Computed values

LDA gives Ru2GeSi [Pmn2_1, no. 31] an average DOS within approximately ±0.2 eV of the Fermi level of 0.706 states/eV per atom.
HSE06 predicts that Y4Sc3InN8 [P2/m] has a theoretical E_gap of 1.40 eV.
GW (G0W0 from PBE) predicts that MgAgAs-type PtTiGe has a theoretical direct band gap of 2.139 eV.
r²SCAN+SOC predicts that TaBiSe4 [Cmmm, no. 65] has an average DOS within approximately ±0.2 eV of the Fermi level of 0.174 states/eV per atom.
PBE+SOC gives InCu3 [Pm-3m, no. 221] (at the lattice parameters of Ag3In) a theoretical E_gap of 0.00 eV.
PET-OMat-S (machine-learned potential) predicts that FeTiCa2O6 [P4/mmm, no. 123] has a second-order elastic constant C44 of 88.26 GPa, a VRH Poisson's ratio of 0.275, a longitudinal sound velocity v_l (polycrystalline) of 8.216 km s⁻¹, a transverse elastic wave velocity in the polycrystal of 4.574 km s⁻¹ and a Debye temperature (elastic) of 671.3 K.
HSE06 predicts that brookite TiO2 [Pbca] has a theoretical E_gap of 3.88 eV. As measured, it has a band gap of 3.0 eV (brookite).
PBE gives InCsCl2 [Cmcm, no. 63] (at the lattice parameters of CsAgCl2) a hole effective mass (harmonic mean over directions) of 0.617 m_e.
MACE-MPA-0 (machine-learned potential) predicts that MnCo [R-3m] (+1% uniaxial strain along [11-20]) has a strain-induced change in total energy of 0.816 meV per atom and a tension-positive uniaxial stress of 2.373 GPa.
PBE predicts that cubic BaF2 [Fm-3m, no. 225] (remark: without LO-TO splitting) has a top zone-centre optical mode of 231 cm^-1. Experimentally, BaF2 (Fm-3m) has a highest zone-centre phonon of 240.9 cm⁻¹ (fluorite, single crystal, 300 K, Raman spectroscopy).
LDA predicts that SnGe2Te3 [I4/mmm] has a mean atomic volume of 27.3 Å³/atom.
PW91 predicts that Ag2YTm [Fm-3m, no. 225] (+0.75% (111) biaxial strain) has an average DOS within approximately ±0.2 eV of the Fermi level of 3.527 states/eV per atom, a mean magnitude of the group velocity on the Fermi surface of 1.067 10⁵ m/s, a spin polarization near E_F of -81.32 % and a maximum site-projected spin moment of 1.277 Bohr magnetons.
PBE gives NiCaSi2O6 [C2/c, no. 15] (uniaxial [001] strain of -2%) a maximum site-projected spin moment of 1.620 Bohr magnetons, a strain-induced change in total energy of 2.356 meV per atom and a tension-positive uniaxial stress of -3.110 GPa.
SCAN predicts that Zr2Ti3N5 [C2/m] has an average DOS within approximately ±0.2 eV of the Fermi level of 0.402 states/eV per atom.
PBE+D3(BJ) gives MoWS4 [P-6m2, no. 187] (at a pressure of 1.5 GPa) a minimum optical phonon frequency ω_min at the Γ point (imaginary modes negative) of 37.85 cm^-1 and an ε_∞ (isotropic average) of 12.57.
PBE+U gives V3NaS2O14 [R32, no. 155] a heat of formation of -2.08 eV/atom.